{"compound": "orthorhombic tridymite (SiO2)", "space_group": "C2221", "system": "+1% biaxial strain in the (001) plane", "method": "r2SCAN+rVV10", "computed band gap [eV]": 6.22, "measured": "unstrained SiO2 (α-quartz, P3121): band gap = 8.9 eV"}
{"compound": "SrVF6", "space_group": "R-3m, #166", "method": "r2SCANh", "volume [Å³/atom]": 12.6}
{"compound": "SrZnAsI", "space_group": "R-3m", "method": "HSE06+D3", "volume [Å³/atom]": 30.1}
{"compound": "zirconium disulphide", "space_group": "P21/m, #11", "method": "PET-OMAD-S (machine-learned potential)", "remark": "without LO-TO splitting", "highest zone-center phonon [cm-1]": 342, "measured": "ZrS2 (P-3m1): highest zone-centre phonon = 335 cm⁻¹ (Raman at room temperature)"}
{"compound": "Fr2Na3I2Br3", "space_group": "C2/m, #12", "method": "DFT (PBEsol)", "remark": "doubtful", "hole mass (harmonic mean over directions) [m_e]": 1.332}
{"compound": "BeCd5Se2Te4", "space_group": "P3m1, #156", "method": "PET-OMat-S (machine-learned potential)", "bulk modulus [GPa]": 39}
{"compound": "In2BN2P", "space_group": "Imm2", "method": "EV93", "remark": "doubtful: the gap is so narrow that the bands may be inverted", "hole mass (harmonic mean over directions) [m_e]": 0.127}
{"compound": "CdAlSiN3", "space_group": "P21, #4", "system": "-3% biaxial strain parallel to (100)", "method": "HSE06+BSE", "refractive index at 589 nm with excitons": 2.269}
{"compound": "YMn2Si2", "space_group": "I4/mmm, #139", "system": "with the lattice vectors of ScMn2Si2", "method": "WC", "density of states within about 0.2 eV of the Fermi level [states/eV per atom]": 0.499, "spin polarisation near the Fermi level [%]": 19.60, "largest spin moment on one atom [μB]": 1.641, "measured": "unstrained YMn2Si2 (I4/mmm): ordered moment = 2.4 μB (for Mn, 80 K, neutron powder diffraction)"}
{"compound": "Ti3NbMoGa3", "space_group": "P4mm, #99", "method": "DFT (PBEsol)", "formation energy [eV/atom]": -0.25}
{"compound": "MoSSe", "space_group": "Cm", "method": "HISS+SOC", "computed band gap [eV]": 1.48, "measured": "MoSSe (P3m1): optical gap = 1.68 eV (film, 1 layer, photoluminescence)"}
{"compound": "Ba4MgTe5", "space_group": "R-3m, #166", "method": "r2SCAN+D3(BJ)", "electron effective mass [m_e]": 0.40}